Computed values

| Crystal | Space group | System | Method | Remark | Result | measured |
|---|---|---|---|---|---|---|
| trigonal KMgBiI6 | P312, #149 | +1% isotropic strain within the (0001) plane | TASK | - | computed VBM–CBM gap 3.9 eV | - |
| orthorhombic Hf4TiMo | Amm2, #38 | at a pressure of 2 GPa | PBEsol+DMFT | - | maximum dynamically screened moment of a d shell in the paramagnetic state 0.275 μ_B; maximum equal-time d-shell moment 1.697 μ_B; quasiparticle mass renormalisation 1.097 | - |
| orthorhombic CrMnAs2 | Pmn21, #31 | -0.5% isotropic strain within the (100) plane | HSEsol | doubtful: it relaxed to a cell whose proportions differ from the given one's by over 8% | electronic DOS in a window of about ±0.2 eV centered on the Fermi energy 0.240 states/eV per atom; spin polarization P close to the Fermi level 69.52 %; largest atomic spin magnetic moment 4.073 μ_B; energy relative to the unstrained structure 0.333 meV per atom; ⟨σ∥⟩ (tension positive) -0.629 GPa | - |
| tetragonal Y4Rh3Pt | P4/mmm, #123 | - | DFT-PBEsol | - | electronic DOS in a window of about ±0.2 eV centered on the Fermi energy 0.506 states/eV per atom | - |
| triclinic C6H16Al2Cl4N2 | P-1, #2 | +1% axial strain in the [010] direction | MACE-MPA-0+D3(BJ) (machine-learned potential) | - | mean atomic volume 12 Å^3/atom | - |
| tetragonal CaAl2Te4 | I422, #97 | +3% isotropic strain within the (110) plane | PET-OMAD-S (machine-learned potential) | - | energy relative to the unstrained structure 11.06 meV per atom; ⟨σ∥⟩ (tension positive) 1.837 GPa | - |
| CuTiO3 | P-1 | - | mTASK | - | largest atomic spin magnetic moment 0.663 μ_B | - |
| hexagonal Mg2Cu3Ge | P63/mmc, #194 | - | OFR2 | - | formation energy -0.2 eV/atom | - |
| monoclinic TaNb2W3Al2 | C2, #5 | - | DFT-r2SCAN | - | electronic DOS in a window of about ±0.2 eV centered on the Fermi energy 0.951 states/eV per atom | - |
| Hf2MoWO10 | Pm | -0.5% biaxial strain in the (001) plane | DFT-r2SCAN | doubtful | directionally averaged hole effective mass (harmonic mean) 2.781 m_e | - |
| orthorhombic CrCo2 | Cmcm, #63 | -2% isotropic strain within the (001) plane | DFT-HSE06 | - | mean atomic volume 10 Å^3/atom | - |
| orthorhombic Nb2GaSn3 | Fdd2, #43 | - | DFT-HSE06 | - | mean atomic volume 22 Å^3/atom | - |
| orthorhombic TiPdGe | Pnma, #62 | - | DFT-r2SCAN | - | mean atomic volume 15 Å^3/atom | TiPdGe (P-62m): volume 15.52 Å³/atom (293 K, diffraction) |
| tetragonal TaO2 (tantalum(IV) oxide) | I41/a, #88 | shear strain of +1.5% between the [110] and [001] directions | MACE-MPA-0 (machine-learned potential) | - | energy relative to the unstrained structure 0.748 meV per atom; shear stress τ 1.329 GPa | - |
| monoclinic Ba2LaTaO6 | P21/c, #14 | +1.2% isotropic strain within the (010) plane | PET-MAD-S 1.6 (machine-learned potential) | doubtful | energy relative to the unstrained structure 3.040 meV per atom; ⟨σ∥⟩ (tension positive) 2.500 GPa | - |
| Hf2VS2Se4 | P-3m1 | +0.8% uniaxial strain along [0001] | PBEsol+DMFT | - | maximum dynamically screened moment of a d shell in the paramagnetic state 0.988 μ_B; maximum equal-time d-shell moment 1.990 μ_B; quasiparticle mass renormalisation 1.955 | - |
| monoclinic Co3PtGe4 | C2/m, #12 | - | SevenNet-0 (machine-learned potential) | - | lowest Γ-point phonon frequency excluding acoustic modes (imaginary reported as negative) 52.17 cm^-1 | - |
| trigonal Pt2Ga2Sn | P-3m1, #164 | - | DFT-PBEsol | - | volumetric mass density 11.97 g/cm3; average distance from each atom to its closest neighbor 2.526 angstrom; a 4.424 angstrom; cell parameter along the c axis 5.306 angstrom; ⟨d⟩ from the Pt site to its 11 NNs 2.844 angstrom | - |
| zinc-blende cadmium(II) sulfide | F-43m, #216 | +3% axial strain in the [110] direction | DFT-PBEsol | - | computed VBM–CBM gap 0.9 eV | unstrained CdS (zincblende, F-43m): band gap 2.4 eV (300 K, direct) |
| CoNiMn2 | P-6m2 | on the lattice of CoNiPt2 | MACE-MPA-0 (machine-learned potential) | - | B0 49 GPa | - |
| trigonal Ni7Ge2Si2 | P3m1, #156 | - | LAK | - | computed VBM–CBM gap 0.0 eV | - |
| tetragonal CuGa3 | P42/mnm, #136 | - | DFT-r2SCAN | - | volumetric mass density 6.528 g/cm3; average distance from each atom to its closest neighbor 2.446 angstrom; a 6.343 angstrom; cell parameter along the c axis 6.896 angstrom; ⟨d⟩ from the Cu site to its 9 NNs 2.527 angstrom | - |
| Ti3Co3Si2Ge | P-6 | - | DFT-PBEsol | - | formation energy -0.8 eV/atom | - |
| cubic NbRh7 | Fm-3m, #225 | - | LDA+SOC | - | electronic DOS in a window of about ±0.2 eV centered on the Fermi energy 1.033 states/eV per atom | - |
| triclinic C10H8Cl2CuI2N2 | P-1, #2 | - | rVV10 | - | largest atomic spin magnetic moment 0.530 μ_B | - |
| orthorhombic MgIn2SnN4 | Pmm2, #25 | - | DFT (LDA) | - | electronic DOS in a window of about ±0.2 eV centered on the Fermi energy 0.030 states/eV per atom | - |
| tetragonal H4Pb2CuO4I2 | P4mm, #99 | - | SCAN | doubtful: it includes the strain energy of another functional's geometry | formation energy -1.1 eV/atom | - |
| cubic ordered CdTe0.75Se0.25 | P-43m, #215 | -0.8% isotropic strain within the (001) plane | B3LYP | - | computed direct band gap 1.664 eV | - |
| orthorhombic Ge2SnC2 | Ima2, #46 | - | PET-MAD-S 1.6 (machine-learned potential) | without LO-TO splitting | highest-frequency Γ mode without LO–TO splitting 1198 cm^-1 | - |
| SrAlGeH | P3m1 | -1% biaxial strain in the (10-10) plane | DFT-r2SCAN | - | directionally averaged hole effective mass (harmonic mean) 2.264 m_e; energy relative to the unstrained structure 1.498 meV per atom; ⟨σ∥⟩ (tension positive) -1.169 GPa | - |
| trigonal SnZnSe2 | P3m1, #156 | at a pressure of 6 GPa | r²SCAN+D3(BJ) | - | (V − V0)/V0 -12.96 % | - |
| trigonal Hg2ZnSb2 | P3m1, #156 | ε_biax = +1% in the (0001) plane, all other strains zero | DFT-HSE06 | - | computed VBM–CBM gap 0.0 eV | - |